Computed values

HSE06 predicts that TaScB$_{2}$ in Amm2 has a calculated bandgap of 0.00 eV.
PBE0 predicts that ordered Sn$_{0.5}$Si$_{0.5}$O$_{2}$ in P2/c has a calculated bandgap of 5.29 eV.
optB88-vdW gives tetrapalladium sulfide (Pd$_{4}$S) in P-42$_{1}$c a calculated bandgap of 0.00 eV.
HSE06 gives ScPt2 in I4/mmm a calculated bandgap of 0.00 eV. In the lab, ScPt2 (Laves, Fd-3m) shows a band gap of 0 eV (a metal, no gap).
HSE06 predicts that pentacopper silicide (Cu$_{5}$Si) in P-62m (-3% uniaxial strain along [11-20]) has a calculated bandgap of 0.00 eV.
HSE06 gives GaLi$_{2}$NaI$_{4}$ in I4/mmm a calculated bandgap of 2.34 eV.
HSE06 predicts that KBTiO$_{4}$ in I-4 has a calculated bandgap of 5.79 eV.
CAM-B3LYP predicts that CoAuS$_{2}$ in R-3m has a calculated bandgap of 3.92 eV.
HSE06 gives Al$_{3}$Rh$_{2}$Nb in P4/mmm (-1% biaxial strain in the (001) plane) a calculated bandgap of 0.00 eV.
r2SCAN0 predicts that copper indium diselenide (CuInSe$_{2}$) in Pm (at 0.5 GPa) has a calculated bandgap of 1.76 eV. Measurements on CuInSe2 (chalcopyrite, I-42d) at ambient pressure find a band gap of 1.01 eV (quoted experimental gap-composition relation).
mBEEF gives Ga$_{5}$InBAs$_{7}$ in R3m (+3% uniaxial strain along [0001]) a calculated bandgap of 0.00 eV.
r2SCAN0 predicts that silver aluminum telluride (AgAlTe$_{2}$) in P4$_{2}$/m has a calculated bandgap of 3.60 eV. In the lab, AgAlTe2 (I-42d) shows a band gap of 2.27 eV (300 K, room-temperature measurement quoted from Tell et al.).
HSE06 predicts that Hg$_{4}$Be$_{2}$TeSe$_{5}$ in Cm (-4.5% biaxial strain in the (001) plane) has a calculated bandgap of 0.92 eV.
HSE06 gives AuLa$_{2}$ in R-3m (on the lattice of La2Rh) a calculated bandgap of 0.00 eV.
GGA-PBEsol predicts that GaCd$_{2}$NaSe$_{3}$S in Cm has a calculated bandgap of 1.15 eV.
GGA-PBEsol gives InGa3AsSb3 in Cm (at 1.5 GPa) a calculated bandgap of 0.00 eV.